First-principles data

- GaZn2LiO4 [Pmn2_1]: DFT-r2SCAN heat of formation -1.93 eV/atom
- BaAlO4B [C2/c]: DFT-r2SCAN volume per atom 15.2 A^3/atom
- Re2TbSiC [Cmcm], (112)-oriented surface: PET-MAD, on a structure that it relaxed and DFT didn't ΔE_ads of N* (MLFF energy, MLFF-optimised geometry) -1.50 eV
- W6Hf2Y [P-3m1], (0001)-oriented surface: DFT-PBE surface energy σ 2.16 J m⁻²
- Ca(OH)2 [Pnma]: r2SCAN+rVV10 magnetic moment 0.00 μB/atom
- InLiF4 [Pbcn]: r2SCAN+rVV10 conduction-band effective mass 0.58 mₑ
- GaTh2As [P4/mmm], (001)-oriented surface: RPBE DFT-RPBE N2 dissociation barrier starting from the gas-phase molecule 0.28 eV, DFT-RPBE N2 dissociation barrier relative to the adsorbed molecule 0.48 eV, DFT-RPBE transition state energy for dissociative chemisorption of N2 0.19 eV, RPBE E_ads(N2, molecular) -0.29 eV, RPBE dissociative adsorption energy of N2 (adjacent fragments) -1.86 eV
- TeClF5 [P1]: r2SCAN+rVV10 conduction-band density of states effective mass 1.17 mₑ, electron effective mass in the lightest direction 0.77 mₑ, heaviest principal electron mass 1.84 mₑ, vertical energy gap from the conduction band edge to the next band up 5.00 eV, hole density-of-states effective mass 17.23 mₑ, minimum eigenvalue of the hole effective-mass tensor 5.43 mₑ
- Mg3La2Li [P4_332]: DFT-r2SCAN volumetric mass density 3.55 g/cm3, energy above the lowest-energy combination of other phases 24 meV/atom, cohesive energy 2.52 eV/atom, electronic density of states at the Fermi level N(EF) 0.74 per eV per atom
- 4H-SiC, doped with 10^17.9 cm⁻³ Al, grown at 2200 °C with anion share 1: VASP (PBEsol with hybrid band edges) log₁₀ of the hole density in cm⁻³ 15.78, log₁₀(compensating charge density/cm⁻³) 15.06, supersaturation (μ − μ_sat) -1.80 eV
- Cu2B3N3I2 [P321]: an optimally tuned hybrid (PBE-based, with a spin-orbit correction) computed optimally tuned hybrid-functional separation between the lowest direct gap and the fundamental gap 0.01 eV
- BePt [Pm-3m]: DFT-PBE volumetric mass density 14.70 g/cm3, energy above the lowest-energy combination of other phases -169 meV/atom, cohesive energy 5.37 eV/atom, electronic density of states at the Fermi level N(EF) 0.45 per eV per atom
- Al2Ir2La [P4/nmm]: DFT-PBE magnetic moment 0.00 μB/atom
- Ba3InB3O9 [R-3]: DFT-r2SCAN computed minimum direct band gap 4.51 eV
- Nb-doped MoTe2 (10^20.52 cm⁻³) grown at 800 °C with an anion share of 0.3: our DFT code (r2SCAN) (remark: an upper limit) log₁₀(compensating charge density/cm⁻³) 12
- Pd2LaNa [Fm-3m]: DFT-r2SCAN volumetric mass density 7.08 g/cm3, energy above the lowest-energy combination of other phases 186 meV/atom, cohesive energy 3.76 eV/atom, electronic density of states at the Fermi level N(EF) 0.35 per eV per atom
- SiMe3(OMe), 140 °C: B3LYP-D3(BJ) energies with OrbMol vibrations in transition-state theory decimal logarithm of the selectivity in favour of oxide 3.71
- GaK3O3 [C2/m], H interstitial defect: the study of a defect (r2SCAN, against HSE06's band edges) formation energy of the defect with the Fermi level at mid-gap, under growth conditions that favour it 0.49 eV
- FeCrB2 [Amm2]: DFT-r2SCAN volume per atom 8.2 A^3/atom
- AgAlGeSe4 [I-4]: r2SCAN+rVV10 magnetic moment 0.00 μB/atom
- rocksalt YS: DFT-PBE volumetric mass density 4.75 g/cm3, energy above the lowest-energy combination of other phases -209 meV/atom, cohesive energy 5.65 eV/atom, electronic density of states at the Fermi level N(EF) 0.47 per eV per atom [measured: density 4.95 g/cm³ (cubic, theoretical density)]
- Na-doped CdTe (10^16.65 cm⁻³) grown at 800 °C with an anion share of 0.2: VASP (PBEsol) log₁₀ of the hole density in cm⁻³ 15.06, acceptor ionisation energy 0.0498 eV, log₁₀(compensating charge density/cm⁻³) 16.66, supersaturation (μ − μ_sat) -0.767 eV
- Co2S [Fm-3m]: DFT-PBE volume per atom 11.3 A^3/atom
- NdCuO2 [P63/mmc]: DFT-r2SCAN volumetric mass density 5.78 g/cm3, energy above the lowest-energy combination of other phases 38 meV/atom
- Pb2Pd2Ge [I4/mmm], (001)-oriented surface: r2SCAN+rVV10 surface energy σ 0.30 J m⁻²
- PbZn2TiO6 [R3]: r2SCAN+rVV10 volumetric mass density 7.20 g/cm3, cohesive energy 4.81 eV/atom
- Ga5La3BaSi [Amm2]: DFT-r2SCAN heat of formation -0.72 eV/atom
- SnZnPb3Ge4O14 [C2]: DFT-PBEsol volume per atom 14.0 A^3/atom
- Sr2Pd2Cd [Immm]: DFT-r2SCAN heat of formation -0.61 eV/atom
- garnet phosphor {Lu12}[Al4Ga4](Al8Ga4)O48 activated with cerium: ΔSCF with PBEsol Eem 2.635 eV
- HgPd4 [I4/m]: DFT-r2SCAN heat of formation -0.14 eV/atom
- LaKS2 [R-3m]: DFT-r2SCAN volume per atom 29.2 A^3/atom [measured: volume 28.79 Å³/atom (300 K, diffraction)]